Calculated properties

MACE-MPA-0 (machine-learned potential) gives orthorhombic lead dioxide (PbO2) (Pnma, orthorhombic) (-0.75% biaxial strain in the (010) plane) a volume of 13.8 Å³/atom. In the lab, unstrained PbO2 (P42/mnm) shows a volume of 13.87 Å³/atom (diffraction).

HSE06@PBE gives rosiaite (lead metaantimonate) a computed band gap of 3.06 eV. Measurements on PbSb2O6 (P-31m) find an optical gap of 3.54 eV (taking the edge as indirect, at an unstated temperature, by diffuse reflectance, on a powder).

rev-vdW-DF2 predicts that ZrTi2C3 (Immm) has a computed band gap of 0.00 eV.

DFT-PBEsol predicts that tetragonal niobium arsenide (NbAs) (I41md, tetragonal) has a volume of 17.1 Å³/atom. Experiment gives it a volume of 17.39 Å³/atom (diffraction).

v2-sregTM gives orthorhombic AsF5Mg (Immm, orthorhombic) (remark: doubtful) a mean electron effective mass of 0.97 m_e.

DFT-r2SCAN gives rhombohedral Al7Pd2Y3 (R-3m, rhombohedral) (+2% uniaxial strain along [0001]) a volume of 19.0 Å³/atom.

AM05 predicts that orthorhombic BrF3PdTl2 (Amm2, orthorhombic) has a volume of 22.9 Å³/atom.

DFT (LDA) gives rhombohedral As2S2Se (R-3m, rhombohedral) (+0.75% biaxial strain in the (0001) plane) a hole mass (harmonic mean over directions) of 0.559 m_e.

DFT-PBEsol predicts that orthorhombic AuEu (Cmcm, orthorhombic) (-0.8% biaxial strain in the (001) plane) has a density of states within about 0.2 eV of the Fermi level of 2.393 states/eV per atom, a mean Fermi velocity of 1.393 10⁵ m/s, a spin polarisation near the Fermi level of 75.75 %, a largest spin moment on one atom of 6.576 μB, an energy relative to the unstrained cell of 0.988 meV/atom and a mean in-plane stress, positive in tension of -0.522 GPa.

WC predicts that hexagonal RbSe4TlY2 (P-6m2, hexagonal) (remark: doubtful: it includes the strain energy of another functional's geometry) has a formation energy of -1.68 eV/atom.

MACE-MPA-0 (machine-learned potential) gives cubic Ir2MnZn (Fm-3m, cubic) (remark: not the ground state) a shear modulus (Hill average) of 90.74 GPa, a Young's modulus (Hill average) of 239.5 GPa, an elastic constant C11 of 277.0 GPa, an elastic constant C12 of 194.0 GPa, an elastic constant C44 of 152.1 GPa and a Poisson's ratio (Hill average) of 0.320.

DFT (LDA) predicts that Sc2InS (R-3m) (-1.5% uniaxial strain along [1-100]) has a density of states within about 0.2 eV of the Fermi level of 0.487 states/eV per atom, a mean Fermi velocity of 4.047 10⁵ m/s, an energy relative to the unstrained cell of 1.434 meV/atom and a uniaxial stress, positive in tension of -1.607 GPa.

MACE-MPA-0 (machine-learned potential) predicts that tetragonal BiCu2LaO2Se2 (P4mm, tetragonal) (remark: without LO-TO splitting) has a highest zone-center phonon frequency of 377 cm-1.

MACE-MPA-0 (machine-learned potential) gives rhombohedral scandium(III) telluride (Sc2Te3) (R-3c, rhombohedral) a lowest optical phonon at the zone centre (negative if imaginary) of 51.78 cm⁻¹.

DFT-PBEsol predicts that cubic PuSn3 (Pm-3m, cubic) (remark: not the ground state) has a net magnetic moment of 1.37 μB/atom.

SevenNet-l3i5 (machine-learned potential) predicts that rhombohedral AsFSr2 (R-3m, rhombohedral) (remark: doubtful: the cell is unstable against strain in DFT) has an elastic constant C11 of 48.17 GPa, an elastic constant C12 of 39.90 GPa, an elastic constant C13 of 30.21 GPa, an elastic constant C33 of 47.32 GPa and an elastic constant C44 of 13.71 GPa.

r2SCAN+SOC predicts that rhombohedral AgSe2Sm (R-3m, rhombohedral) has a computed band gap of 0.00 eV.

PET-MAD-S 1.6 (machine-learned potential) gives monoclinic AgAuW16 (C2/m, monoclinic) a volume of 16.1 Å³/atom.

PBEsol+D3(BJ) gives monoclinic Cd4Pb2Se3Te3 (Cm, monoclinic) (at 4.5 GPa) a mean electron effective mass of 0.28 m_e.

PET-MAD-S 1.6 (machine-learned potential) predicts that Cu2ZnGeSe4 (Ama2) has a formation energy of -0.44 eV/atom.

DFT-r2SCAN predicts that Y2CoNi4Si3 (P-4m2) (at 4 GPa) has a net magnetic moment of 0.24 μB/atom.

DFT-PBEsol gives monoclinic GdO4Y (Cm, monoclinic) a density of 6.664 g/cm³, a mean distance to the nearest neighbour of 1.993 Å, a lattice constant a of 6.562 Å, a lattice constant b of 3.826 Å, a lattice constant c of 6.209 Å and a β of the conventional cell of 97.45 °.

r2SCAN+D3(BJ) gives SiH2Br2 (C2/c) a volume of 22.3 Å³/atom.

DFT (LDA) predicts that monoclinic AlGa2N4Sc (Pm, monoclinic) has a mean electron effective mass of 0.28 m_e.